Ba-Pt-Au-Zn compound Ba4Pt2AuZn (space group P-6m2, no. 187) / GGA-PBEsol / volume: 37.3 Å³/atom
Pd-Au-Sn compound PdAuSn8 (space group P2/c, no. 13), 2 + 2 superlattice / PET-MAD-S 1.6 (machine-learned potential) / shear modulus (Hill average): 18.75 GPa / Young's modulus (Hill average): 50.48 GPa / Poisson's ratio (Hill average): 0.346 / longitudinal speed of sound in a polycrystal: 3.085 km/s / transverse speed of sound in a polycrystal: 1.498 km/s / elastic Debye temperature: 171.6 K
CaBeSbH (space group P3m1) / GGA-PBEsol / formation energy: -0.60 eV/atom
PbSSe (space group P4/nbm, no. 125), 2 + 2 superlattice / vdW-DF2 / density of states within about 0.4 eV of the Fermi level: 0.055 states/eV per atom
Hf-Ga compound Hf2Ga (space group I4/mcm, no. 140) / r2SCAN meta-GGA / density of states within about 0.4 eV of the Fermi level: 0.907 states/eV per atom
ordered Mo0.5W0.5Pt2Pd2 (space group P2/m, no. 10), 1 + 1 superlattice / r2SCAN meta-GGA / formation energy: -0.21 eV/atom
Fe-Co-Pd-Ni compound Fe2CoPdNi4 (space group Pmma, no. 51), 2 + 2 superlattice / GGA-PBEsol / computed band gap: 0.00 eV
ordered Mg0.75Zn0.25S (space group P-43m, no. 215) / GW (G₀W₀@PBEsol) / computed band gap: 4.38 eV
Rh-Sn-Pb compound RhSnPb (space group Cmce, no. 64), 1 + 1 superlattice / MACE-MPA-0 (machine-learned potential) / shear modulus (Hill average): 32.85 GPa / Young's modulus (Hill average): 87.26 GPa / highest zone-centre vibration of the computed cell: 177.8 cm⁻¹ / Poisson's ratio (Hill average): 0.328 / longitudinal speed of sound in a polycrystal: 3.469 km/s / transverse speed of sound in a polycrystal: 1.755 km/s
F2Ir2SeTe (space group P3m1, no. 156), 1 + 1 superlattice / HSE06+D3 / volume: 18.0 Å³/atom
L12 Ni3Sn / r2SCAN meta-GGA / lattice constant a: 3.692 Å / density: 9.731 g/cm³ / mean distance to the nearest neighbour: 2.610 Å / mean distance from Sn to its 12 nearest neighbours: 2.610 Å; vs lab value: a = 3.735 Å (diffraction)
Pd-Sn-Pb compound Pd6SnPb (space group Fm-3m, no. 225), 1 + 1 superlattice / GGA-PBEsol / formation energy: -0.42 eV/atom